Simulation summary

We ran DFT-HSE06 on a (1 0 0) slab of MgZn2Se3 (I-4m2, #119) (6.1 Å thick film) and found that its computed E_g is 3.03 eV.
We ran BEEF-vdW on Ca3IrNi6B2 (C2/m, #12) and found that its mean density of states in a window of roughly ±0.4 eV centred on E_F is 0.526 states/eV per atom.
When TiV3C2P2 (P3m1, #156) is calculated with PBEsol+DMFT, the largest paramagnetic-state d-shell local moment at long times is 0.112 Bohr magnetons and the maximum instantaneous local moment of a d shell is 1.770 Bohr magnetons.
We ran DFT-r2SCAN on a (1 0 0) slab of orthorhombic TiPd martensite (11.3 Å thick film) and found that its workfunction is 4.15 eV.
We ran r²SCAN+rVV10 on Ru7Co5 (P3m1) (remark: not the ground state) and found that its mean density of states in a window of roughly ±0.4 eV centred on E_F is 0.966 states/eV per atom, its spin polarization around the Fermi energy is -16.12 % and its highest spin magnetic moment among all atomic sites is 1.921 Bohr magnetons.
When Cu2As2ClF9 (P1, #1) (widely separated impurity pair) is calculated with LDA+U (remark: not the ground state), the net μ_spin per cell is 4 Bohr magnetons and the highest spin magnetic moment among all atomic sites is 0.767 Bohr magnetons.
When N replacing B (N(B)) in Mg2Rh5AlB2 (P4/mbm, #127) (1 of 8 replaced) is calculated with DFT-HSE06, the mean density of states in a window of roughly ±0.4 eV centred on E_F is 0.194 states/eV per atom.
When the (010) surface of HgZn2S3 (Cmc21) (10.2 Å film) is calculated with DFT-HSE06, the conduction band minimum below the vacuum level is 4.18 eV.
We ran HISS on a (0 1 0) slab of Ni2AlP (P2_1/c, #14) (13.6 Å thick film) and found that its workfunction is 4.84 eV.
We ran r²SCAN+D3(BJ) on Ga15Al9Se12PS11 (P31m, #157) and found that its unit-cell edge length a is 6.374 Å and its cell length c is 31.41 Å.
We ran DFT (LDA) on the neutral Te self-interstitial (Te(i)) in Pt5Se9Te (P3m1, #156) (45-atom host supercell, chemical potentials taken from the elemental phases) (remark: doubtful: it includes the strain energy of another functional's geometry) and found that its E_f is 0.57 eV.
When a (001)-oriented slab of LaRuSn (slab thickness of about 10 Å, indexed in the ordered cell, La atoms nearest the surface replaced with Lu) is calculated with DFT-r2SCAN, the workfunction is 3.31 eV.
When Pd4In3Al (P4/mmm, #123) is calculated with SevenNet-0 (machine-learned potential), the VRH shear modulus G is 19.03 GPa, the isotropic Young's modulus in the Voigt–Reuss–Hill (VRH) scheme is 54.47 GPa, the c11 is 139.0 GPa, the c12 is 121.9 GPa, the c13 is 130.1 GPa and the c33 is 164.8 GPa.
When SnHgMg2S3Te (Imm2) is calculated with DFT-HSE06, the mean density of states in a window of roughly ±0.4 eV centred on E_F is 0.105 states/eV per atom.
When Zr3MoVRuSi3 (Pm) is calculated with rSCAN (remark: doubtful: it includes the strain energy of another functional's geometry), the mixing energy relative to Zr3MoRu2Si3 and Zr3MoV2Si3 in the Amm2 structure is 15.01 meV/atom.
When a neutral Ni monovacancy (V(Ni)) (next to 6 Fe and 6 Ni) in Fe2Ni7 (P-31m, #162) (supercell of 27 atoms, under nickel-rich conditions) is calculated with r²SCAN+rVV10 (remark: doubtful: it includes the strain energy of another functional's geometry), the E_f is 1.91 eV.
We ran HSE12s on ZrPdAg (P63/mmc) and found that its computed E_g is 0.00 eV.
We ran DFT-HSE06 on YGa6 (P4/nbm, #125) and found that its mean density of states in a window of roughly ±0.4 eV centred on E_F is 0.162 states/eV per atom.
We ran DFT-HSE06 on a (0 1 0) slab of Na2Cu2CrTe4 (C2/m, #12) (7.9 Å thick film) (remark: doubtful: it includes the strain energy of another functional's geometry) and found that its specific surface energy is 0.33 J/m2.
When ThCrS3 (Pnma, #62) is calculated with HISS (remark: not the ground state), the magnetic moment per atom is 0.80 Bohr magnetons per atom.
We ran r²SCAN+rVV10 on HfTi2SiC4 (P3m1) and found that its electron band mass is 0.66 mₑ.
When LuCuO3 (Pnma, #62) is calculated with r²SCAN+D3(BJ)-ATM, the electron band mass is 1.21 mₑ.
We ran DFT-r2SCAN on a (1 1 0) slab of TiMo8 (I4/mmm, #139) (13.3 Å thick film) and found that its specific surface energy is 2.99 J/m2.
When a (1 1 0) slab of CdCN2 (I-42d, #122) (6.9 Å thick film) is calculated with DFT-PBEsol, the ionization energy is 6.03 eV.
When a (0 1 0) slab of Rb2In2As2O (C2/m, #12) (6.4 Å thick film) is calculated with DFT-r2SCAN, the conduction band minimum below the vacuum level is 3.15 eV.
We ran DFT (LDA) on Na replacing Hf (Na(Hf)) in Hf2Si (I4/mcm, #140) (1 of 16 replaced) and found that its mean density of states in a window of roughly ±0.4 eV centred on E_F is 0.638 states/eV per atom.
When Mg2La3Pt2AuIn (Amm2, #38) is calculated with MS-PBEl, the mean density of states in a window of roughly ±0.4 eV centred on E_F is 0.682 states/eV per atom.
We ran DFT-PBEsol on Ba2SrFeO6 (I4/m, #87) and found that its unit-cell edge length a is 5.898 Å, its cell length c is 8.363 Å, its density ρ is 5.870 g/cc, its mean nearest-neighbour distance is 2.090 Å and its minimum distance between any two atoms is 1.831 Å.
When BeGeSb2 (I-42d, #122) is calculated with PET-OMat-S (machine-learned potential) (remark: without LO-TO splitting), the ω_max(Γ) is 489 cm-1.
We ran AM05 on Pb2SeTe (Pmn2_1, #31) and found that its computed largest spacing between adjacent energy levels near the Fermi level is 0.355 eV and its computed E_gap (HOMO-LUMO) is 0.355 eV. In experiments on PbSe0.5Te0.5 (alloy, Fm-3m), the band gap is 0.3 eV (300 K, optical gap).
When a (1 0 0) slab of BaZn2InSn (P4/nmm, #129) (9.3 Å thick film) is calculated with PET-OMAD-S (machine-learned potential), the specific surface energy is 0.68 J/m2.
When Sc12Ga2AlZn (Imm2, #44) is calculated with DFT-r2SCAN, the formation energy per atom is -0.29 eV atom⁻¹.